First-principles data

As measured, PbCl2 (Pnma) has a volume of 25.91 Å³/atom (diffraction).
Q: What does PET-OMat (a learned potential that was trained on PBE), at its own relaxed structure and not DFT's give for cotunnite (PbCl$_2$) in Pnma?
A: The volume is 28.2 Å^3/atom.